r²SCAN+SOC predicts that GaZnCu2Te4 (space group I-4) (+1% axial strain in the [100] direction) has a mean density of states in a window of roughly ±0.2 eV centred on E_F of 0.439 states/eV per atom.

HSE predicts that Hg2CdMgS4 (space group R3m) has an enthalpy of formation of -0.67 eV/atom.

As measured, ZrCaO3 (orthorhombic perovskite, Pnma) at ambient pressure has a refractive index of 2.05 (at 589 nm, least principal value). G0W0+BSE predicts that orthorhombic perovskite ZrCaO3 (at a pressure of 12 GPa) has a n(589 nm) with excitonic effects of 2.088.

In experiments on unstrained WNiO4 (P2/c), the volume is 10.65 Å³/atom (diffraction). r²SCAN predicts that wolframite WNiO4 (-1% (010) biaxial strain) has a mean atomic volume of 10.5 Å³ per atom.

rVV10 gives C10H6Ga2F4N4 (space group C2/m) a calculated minimum direct band gap of 3.713 eV.

PBEsol+SOC gives Heusler Fe2MnSi (-2% (001) biaxial strain) a calculated energy gap of 0.00 eV.

GGA-PBEsol predicts that AlFeSrSe4 (space group P4/nbm) (at a pressure of 2 GPa) has a mean density of states in a window of roughly ±0.4 eV centred on E_F of 0.447 states/eV per atom, a degree of spin polarisation around E_F of -12.64 %, a max. atomic spin moment m_s of 3.383 μ_B, a magneto-crystalline anisotropy energy per atom (positive values indicate an easy axis) of -0.168 meV/atom, a magneto-crystalline anisotropy energy (MAE) per volume (positive values favour an easy axis) of -1.117 MJ/m³ and an orbital magnetic moment of the most magnetic element of 0.068 μ_B.

GGA-PBEsol gives CdLiKS2 (space group C2/m) a m_e* of 0.27 m0.

MACE-MPA-0 (machine-learned potential) gives Ga3Ni4Ti (space group I4/mmm) a polycrystalline shear modulus in the Voigt-Reuss-Hill approximation of 37.15 GPa, an isotropic Young's modulus in the Voigt–Reuss–Hill (VRH) scheme of 103.3 GPa, a C11 of 249.5 GPa, a C12 of 74.92 GPa, a C13 of 153.2 GPa and a C33 of 161.4 GPa.

MS0 gives GdAgSe2 (space group I41md) (at 6 GPa) a max. atomic spin moment m_s of 6.828 μ_B.

HISS gives SnTaMo2S8 (space group Amm2) a calculated energy gap of 0.00 eV.

PET-OMAD-S (machine-learned potential) predicts that Mg6W (space group Fm-3m) has a minimum optical phonon frequency ω_min at the Γ point (imaginary modes negative) of 27.56 cm-1.

HSE gives TiHf3O8 (space group I-42m) a calculated minimum direct band gap of 5.404 eV.

AM05 predicts that Cu2Au3 (space group R-3m) has a mean density of states in a window of roughly ±0.2 eV centred on E_F of 0.295 states/eV per atom.

r²SCAN gives SnAu14Mn (space group P4/mmm) a net magnetic moment μ of 0.29 Bohr magnetons per atom.

MACE-MPA-0 (machine-learned potential) gives ZnCdMg2S4 (space group P3m1) (+2.4% (0001) biaxial strain) a mean atomic volume of 23.9 Å³ per atom.

HSEsol predicts that PdCoIr2Si2 (space group P3m1) (remark: doubtful) has a mean atomic volume of 13.0 Å³ per atom.

r²SCAN+D3(BJ) predicts that OsKOCl4 (space group C2/m) (+1.6% axial strain in the [010] direction) has a cell parameter a of 12.08 Å, a unit-cell edge length b of 3.765 Å, a lattice constant c of 7.177 Å, a calculated density of 4.147 g/cm3, a nearest-neighbor distance averaged over all atoms of 2.324 Å and a shortest O–neighbor distance in the first coordination shell of 1.883 Å.

evGW0@r²SCAN predicts that GeSeTe (space group I212121) has a calculated energy gap of 1.97 eV.

Experiment gives unstrained Ag3AsO4 (P-43n) a band gap of 1.6 eV (powder). HSE gives Ag3AsO4 (space group P-43n) (-1% (001) biaxial strain) (remark: doubtful) a calculated minimum direct band gap of 1.292 eV.

revPBE0 predicts that MgCd3Zn6S10 (space group Pm) has a calculated energy gap of 3.48 eV.

DFT-LDA predicts that tetragonal Mo2N has a mean density of states in a window of roughly ±0.2 eV centred on E_F of 0.674 states/eV per atom.

DFT-LDA gives Ni6CoFe (space group P4/mmm) an orbital magnetic moment of the most magnetic element of 0.058 μ_B, a Voigt-Reuss-Hill Poisson ratio ν_VRH of 0.300, a longitudinal wave speed c_L in a polycrystal of 6.553 km s⁻¹, an aggregate shear-wave velocity V_S of 3.501 km s⁻¹ and a θ_D from the mean sound velocity of 538.0 K.

MACE-MPA-0 (machine-learned potential) predicts that GaMgF5 (space group C2/c) (-2.4% (100) biaxial strain) has an E_strain of 8.205 meV/atom and an avg. in-plane stress (+ = tension) of -4.719 GPa.